Computed values

Calculations on tetragonal YRu2Ga2C (space group P4/mmm) with SevenNet-0 (machine-learned potential) yield an incompressibility of 162 GPa. Calculations on zinc-blende GaSb (space group F-43m) (-3% biaxial strain in the (110) plane) with PET-OMat-S+D3(BJ) (machine-learned potential) yield an isotropic average of the lattice thermal conductivity tensor at room temperature of 21.41 W/(m·K) and an average κ_L at room temperature (isotopically pure) of 21.92 W/(m·K). Experiment gives unstrained GaSb (cubic, F-43m) a thermal conductivity of 0.33 W/(cm K) (300 K). With optPBE-vdW, we obtain for trigonal ZrNb2WS8 (space group P3m1) a V/N of 21 A^3/atom. With PET-OMAD-S (machine-learned potential), we obtain for orthorhombic silicon disulfide (space group Pna21) ((001)-plane biaxial strain: +0.75%) a V/N of 22 A^3/atom. As measured, unstrained SiS2 (I-42d) has a volume of 21.34 Å³/atom (diffraction). Calculations on Li2BaTiO4 (space group I-42m) (+1.5% uniaxial strain along [001], other dimensions held) with HSE06 yield a theoretical minimum direct band gap of 6.189 eV. With PBEsol, we obtain for tetragonal Y4CuZn (space group P4/mmm) (lattice fixed to that of Y4AgZn) (remark: without LO-TO splitting) a highest-frequency Γ mode without LO–TO splitting of 140 cm⁻¹. Calculations on orthorhombic Fe6Al3VSi2 (space group Cmmm) (+1.6% [001] uniaxial strain, lateral dimensions fixed) with SCAN+rVV10 yield a density of states N(E) averaged over approximately E_F ± 0.4 eV of 0.684 states/eV per atom. With LDA, we obtain for trigonal KCdTlCl6 (space group P312) (remark: doubtful: it relaxed to a cell whose proportions differ from the given one's by over 8%) a theoretical minimum direct band gap of 2.224 eV. Calculations on trigonal Mg2CdZn3Te6 (space group P3m1) ((0001)-plane biaxial strain: +2.4%) with HSE06 yield a theoretical minimum direct band gap of 1.952 eV. Calculations on SrZnNBr (space group R-3m) with LDA yield a theoretical bandgap of 1.6 eV. Calculations on cubic ScTiAl4 (space group F-43m) with MS1 yield a density of states N(E) averaged over approximately E_F ± 0.2 eV of 0.466 states/eV per atom. With HSEsol, we obtain for hexagonal LaRu (space group P63/mmc) (remark: without LO-TO splitting) a highest-frequency Γ mode without LO–TO splitting of 310 cm⁻¹. Calculations on zircon scandium vanadate with HSE06 yield a unit-cell parameter a of 6.775 angstrom, a lattice constant c of 6.098 angstrom, a ρ of 3.794 g/cm^3, an avg. NN distance r_NN of 1.764 angstrom, a shortest bond length from Sc to its first coordination sphere of 2.134 angstrom and a longest Sc bond length in the first coordination shell of 2.359 angstrom. As measured, ScVO4 (I41/amd) has a = 6.78, c = 6.135 Å (powder) and a density of 3600 kg/m³. With r²SCAN+SOC, we obtain for triclinic ordered Zn1.5Cd0.5AlPN4 (space group P1) a V/N of 11 A^3/atom. With PBEsol, we obtain for orthorhombic strontium trisulfide (space group Aea2) a V/N of 24 A^3/atom. Calculations on rhombohedral NbBSe (space group R-3m) with HSE06+D3(BJ) yield a V/N of 14 A^3/atom.